Calculated properties

crystal  symmetry  method  magnetic moment per atom [Bohr magnetons per atom]  experiment
tetragonal pentatungsten trisilicide  -  r2SCAN  0.00  -
ThB₄ (thorium tetraboride)  P4/mbm, No. 127  r2SCAN  0.00  -
ZrKS₂F  P2₁/m, No. 11  r2SCAN+rVV10  0.00  -
BaZr(BO₃)₂ (barium zirconium borate)  R3̄, No. 148  r2SCAN+rVV10  0.00  -
AgCdInS3  Cc  r2SCAN+rVV10  0.00  -
IrSi (iridium monosilicide)  Pm3̄m, No. 221  r2SCAN  0.33  -
Ga₄Co₅Mn  P4/mmm, No. 123  r2SCAN  0.48  -
rutile osmium(IV) oxide  -  r2SCAN  0.00  -
L10 PtCo  -  r2SCAN  1.23  net moment = 1.2 μB/atom
Os₄ThB₄  P4₂/n, No. 86  r2SCAN  0.00  -
InMgCl₃  P6₃/mmc, No. 194  r2SCAN+rVV10  0.00  -
α-trilithium borate  -  r2SCAN  0.00  -
Zn₃Ni₂Sc₃  P6̄2m, No. 189  r2SCAN  0.00  -
CaMo2O4  Fd-3m  r2SCAN+U+rVV10  0.00  -
Li₄TiO₄ (lithium orthotitanate)  Cmcm, No. 63  r2SCAN  0.00  -
MnZr₅  Cmmm, No. 65  r2SCAN  0.00  -
TaRuBe4  F-43m  r2SCAN  0.00  -
NaV2O5  Pmmn  r2SCAN  0.00  -
orthorhombic silicon(IV) sulfide  Ibam, No. 72  r2SCAN+rVV10  0.00  -
NbHfC₂  R3̄m, No. 166  r2SCAN  0.00  -
rutile niobium(IV) oxide  -  r2SCAN  0.00  -
FeTc₃Sc₂  P6₃/mmc, No. 194  r2SCAN  0.00  -
D022 Ni₃Ta  I4/mmm, No. 139  r2SCAN  0.00  -
KO₃ (potassium ozonide)  I4/mcm, No. 140  r2SCAN  0.00  -
Mn6Si2B  P-62m  r2SCAN  1.96  -
Chevrel-phase Mo₆NaSe₈  -  PBEsol  0.00  -
Au₃Hf  Pmmn, No. 59  r2SCAN  0.00  -
Th3Pt5  P-62m  r2SCAN  0.00  -
Cu3SbTe4  I-42m  r2SCAN+rVV10  0.00  -
Nb₅H₄  Cccm, No. 66  r2SCAN  0.00  -
KSr₄B₃O₉  Ama2, No. 40  r2SCAN  0.00  -
alpha-beryllium sulphate  -  r2SCAN  0.00  -